First-principles data

[PBEsol] cubic CsRbMg2Cl6 in Fm-3m: G_VRH = 21.26 GPa, aggregate Young's modulus Y (VRH) = 53.01 GPa, highest Gamma-point phonon wavenumber of the calculated cell = 281.7 cm⁻¹, energy of mixing ΔE_mix (reference states: RbMgCl3 and CsMgCl3, both in space group Pm-3m) = 0.766 meV per atom, ν_H = 0.247, polycrystalline longitudinal sound velocity = 4.459 km/s
[PBEsol] B1 aluminum nitride, -1% (111) biaxial strain: atomic volume = 8.1 Å³/atom [expt.: unstrained AlN (P63mc): volume = 10.43 Å³/atom (diffraction)]
[PBEsol] W2TiC2Si in Cm (remark: without LO-TO splitting): highest phonon wavenumber at q = 0 (without LO–TO splitting) = 666 cm⁻¹
[r²SCAN] orthorhombic Cd3SSe2 in Imm2: atomic volume = 27.6 Å³/atom
[LAK] tetragonal Y2ZnIn in P4/mmm, +2.4% [001] uniaxial strain: atomic volume = 25.9 Å³/atom
[PBEsol] tetragonal Ca4Pt2FeNiN2 in I4/mmm, +0.8% (001) biaxial strain: atomic volume = 17.1 Å³/atom
[SG4] tetragonal CsCuC2 in P4/mmm: heat of formation = 0.42 eV/atom
[GLLB-SC] tetragonal BeCdGe2As4 in I-4: hole effective mass (harmonic mean over directions) = 0.118 m_0
[HSE06] monoclinic Y2Sc3N5 in C2/m (remark: without LO-TO splitting): highest phonon wavenumber at q = 0 (without LO–TO splitting) = 623 cm⁻¹
[PBEsol] hexagonal ZrNiGe in P63mc: atomic volume = 15.5 Å³/atom
[r²SCAN] tetragonal TiNiSi4 in P4/mmm, +0.8% (100) biaxial strain: average DOS within approximately ±0.2 eV of the Fermi level = 0.353 states/eV per atom, Drude ħω_p (rms average over x, y and z) = 3.989 eV, direction-averaged ρλ = 16.30 10⁻¹⁶ Ω m², elastic strain energy = 1.774 meV per atom, average in-plane stress (tensile positive) = 2.421 GPa
[HSE06] monoclinic Ag2ZnSiO4 in Pc, -3% (001) biaxial strain (remark: without LO-TO splitting): highest phonon wavenumber at q = 0 (without LO–TO splitting) = 949 cm⁻¹
[PET-OMat-S (machine-learned potential)] tetragonal Cr2Pt3 in I4/mmm: atomic volume = 13.9 Å³/atom
[r2SCAN+D3(BJ)] monoclinic In3Ga3SSe5 in Cm, +1.5% (001) biaxial strain, out-of-plane dimension fixed: elastic strain energy = 2.338 meV per atom, average in-plane stress (tensile positive) = 0.896 GPa
[HSE06] cubic CrFeCoPb in F-43m: magnetic moment = 2.31 μ_B/atom
[EAM (force field)] fcc gold, -1.5% (111) biaxial strain: atomic volume = 16.8 Å³/atom [expt.: unstrained Au (Fm-3m): volume = 16.96 Å³/atom (diffraction)]